DFT results

crystal & symmetry & case & experiment & method & remark & net moment [μB/atom] \\
\hline
WFeCu2Sb2 & P4mm & +4.5% uniaxial strain along [110] & - & DFT-PBEsol & - & 0.00 \\
CrSb$_{2}$Ti & No. 164 & - & - & DFT-r2SCAN & doubtful & 0.47 \\
MnFe2CoNi2 & P2/m & +1.6% uniaxial strain along [010] & - & DFT (LDA) & - & 2.01 \\
LiV2P2O8 & P21 & - & - & DFT-r2SCAN & - & 0.39 \\
manganese selenide (MnSe) & No. 194 & - & - & DFT-PBE & not the ground state & 1.96 \\
CuFe & No. 123 & - & CuFe (alloy, Fm-3m): saturation moment per atom 1.162 μB (0 K, saturation magnetization) & DFT-PBE & - & 1.22 \\
Mg$_{2}$ScV & No. 47 & antiferromagnetic order between adjacent (001) planes & - & DFT-PBE & - & 0.00 \\
Fe$_{4}$MnV & No. 187 & - & - & DFT-PBE & doubtful & 1.20 \\